| crystal | symmetry | theory | atomic volume [Å³ per atom] | experiment |
|---|---|---|---|---|
| trigonal Cu2CdSnO4 | P-3m1 | r2SCAN | 14.4 | - |
| MgGeO3 | P4mm | PET-OMat-S+D3(BJ) (machine-learned potential) | 11.5 | MgGeO3 (C2/c): volume = 10.88 Å³/atom (293 K, diffraction) |